Calculated properties

Calculations on In2B2AsSb3 [P-4m2, No. 115] with HSE06 yield a min. optical phonon freq. at Γ (imag. as negative) of 33.51 1/cm. With PBEsol, we obtain for PNS [I212121, No. 24] (remark: without LO-TO splitting) a highest optical phonon frequency at Γ of 1101 1/cm. With r2SCAN, we obtain for Ga2Rh3Nb [P4/mmm, No. 123] a D_calc of 10.54 g cm⁻³, an average nearest-neighbor distance ⟨dNN⟩ of 2.612 Å, a unit-cell parameter a of 2.912 Å, a c-axis lattice parameter of 10.05 Å and a mean distance d_avg of the 12 nearest atoms from the Nb site of 2.843 Å. Calculations on Ni5Co4 [I4/mmm, No. 139] with MACE-MPA-0 (machine-learned potential) yield a heat of formation of 0.00 eV atom⁻¹. Calculations on BiCaN [Pmmn, No. 59] with PBEsol (remark: doubtful) yield a N(E) within ~0.2 eV of EF of 0.160 states/eV per atom. Experiment gives AgSb2F12 (P-1) a volume of 14.65 Å³/atom (diffraction). Calculations on AgSb2F12 [P-1, No. 2] with HSE06+D3(BJ) yield a V/N of 14.7 Å3/atom. Calculations on VNbHf4C6 [C2/m, No. 12] with HISS yield a N(E) within ~0.4 eV of EF of 0.212 states/eV per atom. Calculations on Ga2NP [R3m, No. 160] (+1% strain applied along the [1-100] axis) with r2SCAN yield a N(E) within ~0.2 eV of EF of 0.059 states/eV per atom, a total energy per atom referenced to zero strain of 0.709 meV atom⁻¹ and a longitudinal stress in uniaxial tension (+) or compression (−) of 1.496 GPa. With r²SCAN+SOC, we obtain for HfNbV2C4 [Pmm2] (on the lattice of HfNbTi2C4) a N(E) within ~0.2 eV of EF of 0.428 states/eV per atom. Calculations on In2CuLiTe4 [I-4, No. 82] with LAK (remark: doubtful: it includes the strain energy of another functional's geometry) yield a mixing energy relative to CuInTe2 and LiInTe2 in the I-42d structure of 4.161 meV atom⁻¹. Measurements on unstrained YbNi4Cd (F-43m) find a = 6.983 Å. With r2SCAN, we obtain for YbNi4Cd [F-43m] (-2% biaxial strain in the (111) plane) a unit-cell parameter a of 6.874 Å, a D_calc of 10.65 g cm⁻³, an average nearest-neighbor distance ⟨dNN⟩ of 2.542 Å, a min. Yb–1NN distance of 2.821 Å, a maximum distance from Yb to its first-shell neighbors of 3.016 Å and a (111) out-of-plane strain of 1.552 %. With MS-B86bl, we obtain for GeSi3 [Cc] (-3% uniaxial strain along [100]) a N(E) within ~0.2 eV of EF of 0.083 states/eV per atom. With PBEsol, we obtain for ZnPdTi2 [I4/mmm, No. 139] a min. optical phonon freq. at Γ (imag. as negative) of 133.1 1/cm, a basal-plane resistivity due to electron-phonon scattering at 300 K of 21.92 μΩ-cm, a phonon-limited electrical resistivity ρc at 300 K of 27.73 μΩ-cm, a λe-ph of 0.655 and an electronic MFP λe (T = 300 K) of 3.065 nm. Calculations on VWNbC3 [Imm2] with PBEsol yield an incompressibility of 342 GPa. With GAM, we obtain for GaInSbN [P4/nmm, No. 129] a heat of formation of 0.56 eV atom⁻¹. With r2SCAN, we obtain for Au2Ca2AsP [P3m1, No. 156] (+1.8% shear deformation between [0001] and [11-20]) (remark: doubtful) a calculated band gap of 0.00 eV. With PBEsol, we obtain for VAlO4 [Cmcm, No. 63] (remark: doubtful) an effective mass of electrons of 2.28 m_e. With PBEsol, we obtain for ScKTe2 [P-3m1] an incompressibility of 33 GPa. With PBEsol, we obtain for BaSrAlTaO6 [F-43m] an ε(0) of 24.5. With LDA, we obtain for ordered Hf0.5Zr1.5Ga [Fmm2, No. 42] a N(E) within ~0.2 eV of EF of 1.018 states/eV per atom. Calculations on Sc2Se [P-3m1, No. 164] with r2SCAN yield a heat of formation of -1.17 eV atom⁻¹. Calculations on CaCsAs [P4/nmm, No. 129] with r2SCAN yield a heat of formation of -1.06 eV atom⁻¹. Calculations on TlNa2PSe4 [I-42m, No. 121] with evGW0@r²SCAN yield a calculated band gap of 3.49 eV. With r²SCAN+D4, we obtain for Al3InSb2As2 [Cm, No. 8] (biaxially strained by +1.6% in the (010) plane) a calculated band gap of 0.23 eV. Calculations on Ba2AlTaO6 [Fm-3m] with HSE06 yield a calculated lowest direct band-gap energy E_dir of 5.231 eV, a Hill shear modulus of 104.0 GPa, a Hill Young's modulus EH of 261.1 GPa, a Poisson's ratio (Voigt–Reuss–Hill average) of 0.255, a vL (polycrystal) of 6.441 km s⁻¹ and a transverse wave speed cT in a polycrystalline solid of 3.692 km s⁻¹. With PBEsol, we obtain for Sr2AgCd [Amm2] a N(E) within ~0.2 eV of EF of 0.681 states/eV per atom, an average Fermi velocity of 4.315 10⁵ m/s, a Hill shear modulus of 12.44 GPa, a Hill Young's modulus EH of 32.60 GPa, a Poisson's ratio (Voigt–Reuss–Hill average) of 0.310 and a vL (polycrystal) of 2.977 km s⁻¹. With PBEsol, we obtain for InAlSe2 [C2/m] a heat of formation of -0.60 eV atom⁻¹. With HSE06, we obtain for GaHg2AgS4 [I-42m, No. 121] (biaxially strained by +1% in the (001) plane) a min. optical phonon freq. at Γ (imag. as negative) of 29.62 1/cm. With SOGGA, we obtain for SbSeBr [R3m, No. 160] a calculated lowest direct band-gap energy E_dir of 0.835 eV. With PBEsol, we obtain for wurtzite-derived ZnSiN2 (+1.8% shear deformation between [001] and [100]) an ε(0) of 9.8. With r2SCAN, we obtain for SnCGeSi5 [Pmm2, No. 25] an average bond length from C to its 4 closest atoms of 2.060 Å. With optB88-vdW, we obtain for SnGeBi2S5 [R3m, No. 160] (remark: doubtful: the gap is so narrow that the bands may be crossed or inverted) a calculated band gap of 0.06 eV.